DFT results

Ti7Si in Im-3m, cubic by r2SCAN meta-GGA (remark: the magnetic order is undecided) -> highest magnetic moment on any atom 1.01 μ_B, magnetisation μ0M 0.64 T, magnitude of the spin polarisation P at the Fermi energy 6 %, energy of the lowest non-ferromagnetic order relative to the ferromagnetic state 1 meV per magnetic atom
BaGeSb2 in I-42d, tetragonal by r2SCAN meta-GGA -> net magnetic moment μ 0.00 μB per atom
K11Co13O24 in P1, triclinic by r²SCAN+U -> calculated energy band gap 1.25 eV
Ag3AuTe2 in I4132, cubic by r2SCAN meta-GGA -> volume per atom 23.9 A^3/atom [experimental value: volume 23.37 Å³/atom (diffraction)]
MoTcBr7 in P21/m by r²SCAN+rVV10 -> net magnetic moment μ 0.00 μB per atom
Cu2MgGeTe4 in I-42m, tetragonal by r²SCAN+rVV10 -> elastic shear modulus 21 GPa, modulus of elasticity 56 GPa
Ti4V3N8 in R-3m, double counting: following, bands: pbesol, kelvin: 600 by PBEsol+DMFT at 600 K, paramagnetic -> paramagnetic DMFT band gap 0.0 eV
CuIn2GeO6 in Amm2, orthorhombic by r2SCAN meta-GGA (remark: the magnetic order is undecided) -> net magnetic moment μ 0.03 μB per atom
BaCrRuH6 in Cc, monoclinic by r²SCANh -> volume per atom 11.4 A^3/atom
Y2CuHfO6 in P21/c, monoclinic by r2SCAN meta-GGA -> calculated density 7.09 g cm⁻³, E_hull (compound itself excluded from the hull) 46 meV/atom, cohesive energy (E_coh) 6.76 eV/atom
RaGeF6 in F-43m, cubic by r2SCAN meta-GGA -> elastic shear modulus 7 GPa, modulus of elasticity 20 GPa
Ba2AgC in Cmce, orthorhombic by r2SCAN meta-GGA -> calculated density 5.05 g cm⁻³, E_hull (compound itself excluded from the hull) 12 meV/atom, cohesive energy (E_coh) 3.82 eV/atom, density of states at the Fermi level 0.56 per eV per atom